Computed values

crystal & space group & theory & result & experimental value \\
\hline
hexagonal BaCuP & P6_3/mmc, #194 & r2SCAN & theoretical density 5.502 g/cm^3; average nearest-neighbor distance ⟨dNN⟩ 2.727 Å; unit-cell parameter a 4.194 Å; c lattice constant 9.190 Å; mean distance d_avg of the 3 nearest atoms from the Cu site 2.421 Å & a = 4.239 Å (X-ray diffraction) \\
orthorhombic GeIr2Sb & Pmc2_1, #26 & r2SCAN & theoretical density 13.79 g/cm^3; average nearest-neighbor distance ⟨dNN⟩ 2.478 Å; unit-cell parameter a 3.792 Å; b-axis lattice constant 6.471 Å; c lattice constant 5.683 Å; mean distance d_avg of the 10 nearest atoms from the Ir site 2.809 Å & - \\
rhombohedral BIn4PSb4 & R3m, #160 & PBEsol & theoretical density 5.479 g/cm^3; average nearest-neighbor distance ⟨dNN⟩ 2.609 Å; unit-cell parameter a 4.381 Å; c lattice constant 54.06 Å; mean distance d_avg of the 4 nearest atoms from the B site 2.488 Å & - \\
monoclinic HgMgSSe2Zn & Cc, #9 & r2SCAN & theoretical density 5.366 g/cm^3; average nearest-neighbor distance ⟨dNN⟩ 2.450 Å; unit-cell parameter a 7.141 Å; b-axis lattice constant 12.41 Å; c lattice constant 7.161 Å; conventional-cell β 110.5 ° & - \\
monoclinic Ba2CaS4Sn & P2/m, #10 & r2SCAN & theoretical density 4.099 g/cm^3; average nearest-neighbor distance ⟨dNN⟩ 2.994 Å; unit-cell parameter a 7.444 Å; b-axis lattice constant 4.314 Å; c lattice constant 7.511 Å; conventional-cell β 109.4 ° & - \\
CaTlO6Br & P312 & r2SCAN & theoretical density 5.769 g/cm^3; average nearest-neighbor distance ⟨dNN⟩ 1.914 Å; unit-cell parameter a 5.358 Å; c lattice constant 4.867 Å; mean distance d_avg of the 6 nearest atoms from the Br site 1.798 Å & - \\
tetragonal As4CdPb2Zn & I-4, #82 & r2SCAN & theoretical density 6.545 g/cm^3; average nearest-neighbor distance ⟨dNN⟩ 2.559 Å; unit-cell parameter a 6.075 Å; c lattice constant 12.27 Å; mean distance d_avg of the 4 nearest atoms from the Cd site 2.645 Å & - \\
RhPdZn2 & P4/mmm & r2SCAN & theoretical density 10.43 g/cm^3; average nearest-neighbor distance ⟨dNN⟩ 2.601 Å; unit-cell parameter a 4.220 Å; c lattice constant 3.041 Å; mean distance d_avg of the 8 nearest atoms from the Rh site 2.601 Å & - \\